Crystal	Symmetry	System	Theory	Remark	Result	experiment
Pt3Al	I4/mmm	-	DFT (r2SCAN)	-	formation energy -0.60 eV atom⁻¹	Pt3Al (P4/mbm): formation enthalpy -280 kJ/mol (quoted from the de Boer 1988 and Pretorius 1991 compilations)
rhombohedral Ti4CoBe3(01-15) surface	#166	-	DFT (r2SCAN)	-	vacuum work function 3.94 eV	-
hexagonal Fe2Al5	#194	-	DFT (r2SCAN)	-	D_calc 4.20 g cm⁻³; signed distance to the hull of all other phases (positive above) 17 meV/atom; cohesive energy 4.12 eV atom⁻¹; DOS at the Fermi level 0.09 per eV per atom	Fe2Al5 (Cmcm): density 3.963 g/cm³ (X-ray)
trigonal Ba5Si4O8Cl10	#164	-	DFT (r2SCAN)	-	modulus of rigidity 14 GPa; Young modulus 35 GPa	-
tetragonal Hf2GeO6	#88	-	DFT (r2SCAN)	-	modulus of rigidity 59 GPa; Young modulus 163 GPa	-
PtCu3	Pm-3m	(111) surface	DFT (r2SCAN)	-	vacuum work function 4.98 eV	-
trigonal Zr3Co5Si	#164	-	DFT (PBEsol)	-	formation energy -0.56 eV atom⁻¹	-
orthorhombic CaY14HfON15	#44	-	r2SCAN+rVV10	-	modulus of rigidity 131 GPa; Young modulus 314 GPa	-
orthorhombic La2ZrS5	#62	-	r2SCAN+rVV10	-	bulk modulus K 85 GPa	-
Ag7AuF4	P3m1	-	DFT (r2SCAN)	-	formation energy -0.82 eV atom⁻¹	-
monoclinic CsRb(SH)(SeH)	#4	-	r2SCAN+rVV10	-	formation energy -0.88 eV atom⁻¹	-
tetragonal Ba4Sn2RuO10(001) surface	#139	-	DFT (r2SCAN)	on (001), O next to Ba, H to O	r²SCAN co-adsorption energy of adjacent H2O fragments -0.83 eV	-